Calculated properties

At the DFT-PBEsol level, K2TaNbO6 in Amm2 shows a lattice constant a of 3.982 Å, a lattice constant b of 7.964 Å, a lattice constant c of 8.031 Å, a density of 5.843 g/cm³, a mean distance to the nearest neighbour of 2.119 Å and a shortest distance from Nb to its first shell of neighbours of 1.907 Å. According to DFT-PBEsol, InGaZnO4 in R3m (-3% uniaxial strain along [0001]) has a lattice constant a of 3.352 Å, a lattice constant c of 25.03 Å, a density of 6.420 g/cm³, a mean distance to the nearest neighbour of 1.971 Å, a shortest distance from O to its first shell of neighbours of 1.915 Å and a longest distance from O to its first shell of neighbours of 2.196 Å. When InGaZnO4 (amorphous) is measured, the density is 5.9 g/cm³ (film, X-ray reflectivity). At the DFT-PBE level, WAg in Pm-3m (at 4 GPa) shows a lattice constant a of 3.194 Å, a density of 14.87 g/cm³, a mean distance to the nearest neighbour of 2.766 Å, a shortest distance from W to its first shell of neighbours of 2.766 Å, a longest distance from W to its first shell of neighbours of 2.766 Å and a change in volume of -1.871 %. According to PBE+U, Gd2Pr3Ni2 in C2/c has a lattice constant a of 17.00 Å, a lattice constant b of 6.512 Å, a lattice constant c of 7.056 Å and a β of the conventional cell of 96.40 °. At the DFT-PBE level, Mo₃Co₂C in No. 213 shows a lattice constant a of 6.687 Å. At the rVV10 level, ScB₃N₄ in No. 44 (under 3 GPa) shows a lattice constant a of 2.650 Å, a lattice constant b of 9.097 Å, a lattice constant c of 6.248 Å, a density of 2.942 g/cm³, a mean distance to the nearest neighbour of 1.497 Å and a mean distance from the Sc site to its 3 nearest neighbours of 2.041 Å. According to DFT (LDA), ScGaAlInO₆ in No. 146 (uniaxial [0001] strain of +1.5%) has a lattice constant a of 5.096 Å, a lattice constant c of 13.80 Å, a density of 5.658 g/cm³, a mean distance to the nearest neighbour of 1.950 Å, a shortest distance from O to its first shell of neighbours of 1.902 Å and a longest distance from O to its first shell of neighbours of 2.264 Å. According to DFT-PBE, TiNb3Ru4 in P4/mmm (-2.4% biaxial strain in the (001) plane) has a lattice constant a of 6.209 Å, a lattice constant c of 3.240 Å, a density of 9.718 g/cm³, a mean distance to the nearest neighbour of 2.706 Å, a shortest distance from Nb to its first shell of neighbours of 2.729 Å and a longest distance from Nb to its first shell of neighbours of 3.240 Å. At the DFT (LDA) level, Cr₂S₃ in No. 148 (uniaxial [0001] strain of +2.4%) shows a lattice constant a of 5.634 Å, a lattice constant c of 16.34 Å, a density of 4.440 g/cm³, a mean distance to the nearest neighbour of 2.309 Å, a shortest distance from Cr to its first shell of neighbours of 2.307 Å and a longest distance from Cr to its first shell of neighbours of 2.336 Å. When unstrained Cr2S3 (R-3) is measured, a = 5.94, c = 16.67 Å. When unstrained Cr2S3 (rhombohedral, R-3) is measured, the density is 3.77 g/cm³. According to PBE+U, Ba₄Zr₃MnO₁₂ in No. 123 has a lattice constant a of 4.199 Å and a lattice constant c of 16.55 Å. At the PBE+U level, Rb3MnF5 in P4/mbm shows a lattice constant a of 7.515 Å and a lattice constant c of 6.761 Å. According to DFT-PBE, BaSrTi₂O₆ in No. 38 ((001) biaxial strain, ε = +4.5%) has a lattice constant a of 8.274 Å, a lattice constant b of 5.948 Å, a lattice constant c of 5.618 Å, a density of 5.005 g/cm³, a mean distance to the nearest neighbour of 2.064 Å and a shortest distance from Ba to its first shell of neighbours of 2.730 Å. According to PBE+U, SnNiBO₄ in No. 64 has a lattice constant a of 11.13 Å, a lattice constant b of 8.965 Å and a lattice constant c of 6.466 Å. According to DFT-PBEsol, Hf₂ZrCN₂ in No. 6 has a lattice constant a of 5.578 Å, a lattice constant b of 3.222 Å, a lattice constant c of 7.874 Å, a density of 11.46 g/cm³, a mean distance to the nearest neighbour of 2.256 Å and a β of the conventional cell of 90.06 °. At the PBE+D3(BJ) level, HfZrSe₂Te₂ in No. 6 shows a lattice constant a of 6.360 Å, a lattice constant b of 3.795 Å, a lattice constant c of 6.585 Å, a density of 7.133 g/cm³, a mean distance to the nearest neighbour of 2.734 Å and a β of the conventional cell of 90.06 °. According to DFT-PBEsol, LiAgGa2O4 in P3m1 (+1.2% uniaxial strain along [0001]) has a lattice constant a of 3.117 Å, a lattice constant c of 22.93 Å, a density of 5.478 g/cm³, a mean distance to the nearest neighbour of 1.888 Å, a shortest distance from Li to its first shell of neighbours of 1.905 Å and a longest distance from Li to its first shell of neighbours of 2.089 Å. According to DFT-PBE, hexagonal ZnS ((0001) biaxial strain, ε = +1.2%) has a lattice constant a of 3.893 Å, a lattice constant c of 6.265 Å, a density of 3.937 g/cm³, a mean distance to the nearest neighbour of 2.366 Å, a shortest distance from Zn to its first shell of neighbours of 2.366 Å and a longest distance from Zn to its first shell of neighbours of 2.374 Å. In the lab, unstrained ZnS (wurtzite 2H, P63mc) shows a = 3.82, c = 6.26 Å (synthetic) and a density of 4.09 g/cm³ (X-ray density). At the DFT-PBEsol level, ScVGaAs in No. 31 (under 8 GPa) shows a lattice constant a of 3.661 Å, a lattice constant b of 6.563 Å, a lattice constant c of 5.066 Å, a density of 6.563 g/cm³, a mean distance to the nearest neighbour of 2.511 Å and a shortest distance from As to its first shell of neighbours of 2.506 Å. According to DFT-PBE, rutile TiO2 in P42/mnm (+0.75% biaxial strain in the (001) plane) has a lattice constant a of 4.681 Å, a lattice constant c of 2.954 Å, a density of 4.096 g/cm³, a mean distance to the nearest neighbour of 1.960 Å, a shortest distance from O to its first shell of neighbours of 1.960 Å and a longest distance from O to its first shell of neighbours of 2.023 Å. Experiment gives unstrained TiO2 (rutile, P42/mnm) a = 4.594 Å and a density of 4.23 g/cm³ (from specific gravity). According to DFT-r2SCAN, Ga₅AlSb₆ in No. 156 ((11-20) biaxial strain, ε = -0.75%) has a lattice constant a of 4.328 Å, a lattice constant c of 21.06 Å, a density of 5.346 g/cm³, a mean distance to the nearest neighbour of 2.641 Å, a shortest distance from Ga to its first shell of neighbours of 2.636 Å and a longest distance from Ga to its first shell of neighbours of 2.656 Å. According to DFT-PBE, Al₃AsSb₂ in No. 115 (uniaxial [001] strain of +0.75%) has a lattice constant a of 4.283 Å, a lattice constant c of 18.30 Å, a density of 3.950 g/cm³, a mean distance to the nearest neighbour of 2.609 Å, a shortest distance from As to its first shell of neighbours of 2.544 Å and a longest distance from As to its first shell of neighbours of 2.545 Å. According to PBE+D3(BJ), GeSiN2 in R3m has a lattice constant a of 2.945 Å, a lattice constant c of 21.02 Å, a density of 4.062 g/cm³, a mean distance to the nearest neighbour of 1.820 Å, a shortest distance from Ge to its first shell of neighbours of 2.011 Å and a longest distance from Ge to its first shell of neighbours of 2.011 Å. According to PBE+U, CaMg₂Fe₂O₅ in No. 8 has a lattice constant a of 9.806 Å, a lattice constant b of 4.508 Å, a lattice constant c of 6.946 Å and a β of the conventional cell of 134.8 °. According to DFT-PBEsol, SnZn₃O₄ in No. 156 (under 8 GPa) has a lattice constant a of 3.189 Å, a lattice constant c of 11.24 Å, a density of 6.354 g/cm³, a mean distance to the nearest neighbour of 1.973 Å, a shortest distance from O to its first shell of neighbours of 1.929 Å and a longest distance from O to its first shell of neighbours of 2.234 Å.